First-principles data

With r²SCAN, we obtain for tetragonal LaMnTiGe2 (I-4m2) (remark: doubtful) a net moment of 0.44 μB/atom.

Calculations on Pt incorporated on the Pd sublattice (Pt_Pd) in monoclinic Ca2Pd2Cu (C2/m) (1 in every 12 substituted) with r²SCAN+rVV10 yield a density of states within about 0.4 eV of the Fermi level of 0.336 states/eV per atom.

Calculations on tetragonal Nb5Fe4Si4 (I4/m) with mBEEF yield a density of states within about 0.4 eV of the Fermi level of 0.635 states/eV per atom.

With PBEsol, we obtain for Li incorporated on the Zn sublattice (Li_Zn) in orthorhombic Y2ZnAl (Amm2) (1 in every 6 substituted) a substitution energy of 0.97 eV.

Experiment gives AgTaO3 (R3c) a volume of 12.10 Å³/atom (diffraction). With SevenNet-l3i5 (machine-learned potential), we obtain for cubic perovskite AgTaO3 a volume of 12.8 Å³/atom.

With r²SCAN+rVV10, we obtain for a (11-20)-oriented rhombohedral CuCoS2 surface (R-3m) (5.0-Å-thick slab) a work function of 5.30 eV.

Calculations on monoclinic MnVSe3 (Pm) with HSE06 yield a largest spin moment on one atom of 4.028 μB.

With PBEsol, we obtain for a (100) slab of Nb3W4Mo4 (roughly 14 angstroms thick, using the ordered phase's crystallographic axes) a lattice constant a of 2.747 Å, a lattice constant b of 4.482 Å, a mean distance to the nearest neighbour of 2.660 Å and a height between the outermost atoms of 12.63 Å.

Calculations on Cd incorporated on the Pd sublattice (Cd_Pd) (next to 6 Al and 7 Pd) in orthorhombic Pd5Al3 (Pbam) (1 in every 20 substituted) with SevenNet-0 (machine-learned potential) yield a substitution energy of 1.37 eV.

With r²SCAN, we obtain for Ga substituting for Co (next to 6 Co, 2 Ni and 4 Pd) in Co3PdNi4 (Pmm2) (1 in 12) a density of states within about 0.4 eV of the Fermi level of 0.937 states/eV per atom, a spin polarisation near the Fermi level of -69.42 %, a net spin moment of the cell of 32.94 μB and a largest spin moment on one atom of 2.050 μB.

Calculations on Ni incorporated on the Ag sublattice (Ni_Ag) in cubic NaAg3S2 (Fd-3m) (1 in every 12 substituted) with r²SCANh yield a calculated widest gap near the Fermi level of 1.760 eV, a calculated gap between filled and empty levels of 1.760 eV, a net spin moment of the cell of 1 μB and a largest spin moment on one atom of 0.963 μB.

Calculations on a (10-10)-oriented hexagonal MgCuP surface (P63mc) (13.7-Å-thick slab) with PBEsol yield a work function of 4.58 eV.

With optB88-vdW, we obtain for orthorhombic Ba5Ca (Amm2) a density of states within about 0.4 eV of the Fermi level of 1.560 states/eV per atom.

Calculations on a neutral Sc vacancy (V_Sc) in monoclinic Sc2Ta3C4 (C2/m) (supercell size: 27 atoms) with AM05 yield a density of states within about 0.4 eV of the Fermi level of 0.317 states/eV per atom.

Calculations on a (11-20)-oriented hexagonal Nb4AuSiC2 surface (P-6m2) (6.3-Å-thick slab) with HSEsol (remark: doubtful: it includes the strain energy of another functional's geometry) yield a surface energy of 2.66 J/m2.

Calculations on monoclinic In6Ga2Te5SeS2 (Cm) with rev-vdW-DF2 yield a volume of 31.6 Å³/atom.

Calculations on a (010)-oriented orthorhombic TaNb2Mo3 surface (Amm2) (9.6-Å-thick slab) with PBEsol yield a work function of 3.94 eV.

Calculations on a neutral N vacancy (V_N) (next to 2 Al and 2 In) in orthorhombic InAl4N5 (Imm2) (supercell size: 50 atoms) with r²SCAN yield a net spin moment of the cell of 1 μB and a largest spin moment on one atom of 0.046 μB.

With PBEsol, we obtain for a (11-20)-oriented rhombohedral In2Ga2BAs5 surface (R3m) (6.0-Å-thick slab) a calculated smallest direct gap of 0.198 eV.

With r²SCAN, we obtain for SrSc2SnO6 (R3) a volume of 12.8 Å³/atom.

With HSEsol, we obtain for In incorporated on the Pd sublattice (In_Pd) in monoclinic ScPdNiSi3 (C2/m) (1 in every 8 substituted) a density of states within about 0.4 eV of the Fermi level of 0.287 states/eV per atom.

Calculations on the (010) surface of MnB4 (Pnnm) (13.3 Å film) with r²SCAN (remark: doubtful) yield a work function of 5.74 eV.

With r²SCAN, we obtain for a neutral Au vacancy (V_Au) in hexagonal BaSrAu4 (P6/mmm) (relative to the pure elements, supercell of 24 atoms) a defect formation energy of 1.05 eV.

With HSE06, we obtain for trigonal Pb2SnS2Te (P-3m1) a lattice constant a of 4.308 Å, a lattice constant c of 10.56 Å, a density of 7.090 g/cm³, a mean distance to the nearest neighbour of 3.008 Å and a shortest distance between two atoms of 2.949 Å.

With r²SCAN, we obtain for a neutral In vacancy (V_In) (site 2 of 7) in monoclinic In7GaAs6Sb2 (Pm) (supercell size: 32 atoms) (remark: doubtful: the moment doesn't fit the electron count, so bands are partly filled on this k-mesh) a net spin moment of the cell of 0.667 μB and a largest spin moment on one atom of 0.062 μB.

With PBEsol, we obtain for orthorhombic Cs2Zn7CdP2As4 (Fmm2) a density of states within about 0.4 eV of the Fermi level of 0.097 states/eV per atom and an energy of mixing from CsZn4PAs2 and CsCd4PAs2 in the P4/mmm structure of 10.86 meV/atom.

With r²SCAN, we obtain for cubic La4Si3 (I-43d) a density of states within about 0.4 eV of the Fermi level of 0.434 states/eV per atom.

Calculations on Bi incorporated on the Te sublattice (Bi_Te) in triclinic Sn3S3Se2Te (P1) (1 in every 4 substituted) with SG4 (remark: doubtful: it includes the strain energy of another functional's geometry) yield a substitution energy of 0.39 eV.

Calculations on a (001) slab of Ta4Au (~11 Å thick ({110} of the parent cubic lattice)) with BLYP yield a work function of 4.35 eV.

Calculations on a (100)-oriented monoclinic NaLiZnO2 surface (C2/m) (5.3-Å-thick slab) with PBEsol yield an electron affinity of 1.96 eV.

With PBEsol+SOC, we obtain for PrFe2Si2 (I4/mmm) (remark: doubtful) a calculated band gap of 0.00 eV.

With optB88-vdW, we obtain for a neutral La vacancy (V_La) (site 2 of 2) in monoclinic La6CO5 (C2/m) (relative to the pure elements, supercell of 36 atoms) (remark: doubtful: it includes the strain energy of another functional's geometry) a defect formation energy of 2.65 eV.